Computed values

rock-salt HfC (Fm-3m) by PBEsol => density of states within about 0.4 eV of the Fermi level 0.151 states/eV per atom, Drude plasma energy (mean over directions) 3.555 eV, resistivity times mean free path, ρλ (mean over directions) 27.04 10⁻¹⁶ Ω m²
ZrPt2Si2 (I4/mmm) by PET-OMAD-S (machine-learned potential) => shear modulus (Hill average) 55.45 GPa, Young's modulus (Hill average) 151.4 GPa, elastic constant C11 245.4 GPa, elastic constant C12 130.8 GPa, elastic constant C13 162.3 GPa, elastic constant C33 310.4 GPa
TiAgAl2 (P4/mmm) by PBEsol => bulk modulus 120 GPa
BiScInN3 (I4mm) by PBE => density of states within about 0.2 eV of the Fermi level 0.111 states/eV per atom
TaRuSb (F-43m) by PBEsol (remark: without LO-TO splitting) => highest zone-center phonon frequency 235 cm⁻¹
B19 WIr (Pmma), +1.5% biaxial strain in the (001) plane by r2SCAN => volume 15.2 Å³ per atom [experiment: unstrained WIr (Pmma): volume 14.78 Å³/atom (diffraction)]
InAlN2 (R-3m), (0001) in-plane biaxial strain of +1% by PBE => energy relative to the unstrained cell 3.201 meV/atom, mean in-plane stress, positive in tension 4.546 GPa
zinc blende boron nitride by PBEsol+D3(BJ) => volume 5.9 Å³ per atom [experiment: volume 5.91 Å³/atom (diffraction)]
AlBN2 (P-4m2) by PBEsol => elastic Debye temperature 1205 K
TiTaGe2 (P4mm) by PBEsol => density of states within about 0.2 eV of the Fermi level 0.581 states/eV per atom, mean Fermi velocity 5.254 10⁵ m/s, shear modulus (Hill average) 83.85 GPa, Young's modulus (Hill average) 211.6 GPa, elastic constant C11 218.4 GPa, elastic constant C12 90.74 GPa
ScPt2 (Fd-3m), fixed ScNi2 cell by LDA => density of states within about 0.2 eV of the Fermi level 0.740 states/eV per atom
Ti4Mo2CN (P-3m1) by LDA => density of states within about 0.2 eV of the Fermi level 0.886 states/eV per atom
TaAlRu2 (P4/mmm) by PBEsol => elastic Debye temperature 450.5 K
face-centered cubic iridium by PBEsol => density of states within about 0.4 eV of the Fermi level 0.942 states/eV per atom, shear modulus (Hill average) 243.1 GPa, Young's modulus (Hill average) 604.2 GPa, elastic constant C11 649.1 GPa, elastic constant C12 262.4 GPa, elastic constant C44 283.3 GPa [experiment: shear modulus 210 GPa (fcc, 298 K, annealed), Young's modulus 530 GPa, C11 580 GPa (single crystal, 300 K), C12 242 GPa (fcc, 298 K), C44 270 GPa (0 K)]
antifluorite magnesium plumbide by PBEsol (remark: without LO-TO splitting) => highest zone-center phonon frequency 204 cm⁻¹
LiNi2Sn (Fm-3m) by PET-OMat-S (machine-learned potential) => bulk modulus 111 GPa